{"compound": "NaSbTe2", "space_group": "R3m, rhombohedral", "experiment": "NaSbTe2 (alloy, Fm-3m): band gap = 0.47 eV", "method": "PBE0", "calculated bandgap [eV]": 1.54}
{"compound": "Ni4CuSn2Sb", "space_group": "I4/mmm, tetragonal", "method": "HISS", "calculated bandgap [eV]": 0.00}
{"compound": "Pb2Mg2SSe3", "space_group": "P4mm", "system": "-1.5% biaxial strain in the (110) plane", "method": "HSE06", "calculated bandgap [eV]": 1.51}
{"compound": "Sc2BiS", "space_group": "R-3m, rhombohedral", "method": "MGGAC", "calculated bandgap [eV]": 0.00}
{"compound": "C40 niobium disilicide", "experiment": "band gap = 0 eV (a metal, no gap)", "method": "LDA", "calculated bandgap [eV]": 0.00}
{"compound": "Ba4AgAuO6", "space_group": "Cmcm, orthorhombic", "method": "sX-LDA", "calculated bandgap [eV]": 2.80}
{"compound": "HfRuBr6", "space_group": "P-31m, trigonal", "method": "HSE06", "calculated bandgap [eV]": 2.73}
{"compound": "Pd2Ni", "space_group": "I4/mmm, tetragonal", "system": "spins antiparallel between neighbouring (110) planes", "method": "HSE03", "calculated bandgap [eV]": 0.00}